MACE-MPA-0 (machine-learned potential) run on intermetallic ZrTiMn2Co2 (C222_1) finished: G_Hill = 50.85 GPa, Young's modulus (Voigt–Reuss–Hill average) = 134.4 GPa, largest normal-mode wavenumber at the simulation cell's Brillouin-zone center = 305.7 cm^-1, relative energy vs. P-4m2 ordering = -7.907 meV/atom, Poisson's ratio from the Hill-averaged bulk and shear moduli = 0.322, aggregate compressional wave velocity VP = 5.042 km/s
MACE-MPA-0 (machine-learned potential) run on silver indium gallium oxide Ag2InGaO4 (P-31m) finished: enthalpy of formation = -1.3 eV per atom
r²SCAN run on intermetallic HfCo8 (I4/mmm), ↑↓↑↓ spin stacking of (001) planes finished: magnetic moment per atom = 0.0 μB/atom
MACE-MPA-0 (machine-learned potential) run on bismuth gallium iron oxide BiGa2FeO6 (R3), keeping the BiIn2FeO6 lattice (remark: doubtful) finished: bulk modulus K = 101 GPa
PET-OMat-S (machine-learned potential) run on intermetallic V5RhIn2 (P-4m2), +3% shear, axes [100] and [001] finished: energy relative to the unstrained structure = 1.343 meV/atom, shear stress = 0.938 GPa
GGA-PBEsol run on calcium silicon nitride (P4/nmm) finished: V/N = 11 Å³ per atom; vs lab value: CaSiN2 (Pbca): volume = 12.11 Å³/atom (150 K, diffraction)
GGA-PBEsol run on intermetallic FeIr2Rh (I-4m2) finished: V/N = 13 Å³ per atom
GGA-PBEsol run on potassium tetratitanate (C2/m) (remark: doubtful) finished: conduction-band effective mass = 2.46 m_0
GGA-PBEsol run on intermetallic MnPtCu2 (P4/mmm), 10 GPa finished: a = 3.678 Å, c lattice constant = 3.638 Å, density = 12.72 g/cm3, mean nearest-neighbor separation = 2.587 Å, smallest first-neighbour distance of manganese = 2.587 Å, d_max from Mn to its first coordination shell = 2.601 Å
r²SCAN run on intermetallic Nb2Pd4InGa (Pmmm), +2.25% shear, axes [001] and [100] finished: mean nearest-neighbor separation = 2.731 Å, smallest first-neighbour distance of niobium = 2.804 Å, d_max from Nb to its first coordination shell = 2.926 Å
GGA-PBEsol run on AcMnTeO6 (P312) finished: magnetic moment per atom = 0.2 μB/atom
SevenNet-l3i5 (machine-learned potential) run on cobalt palladium boride CoPdB2 (Pmc2_1) finished: V/N = 9 Å³ per atom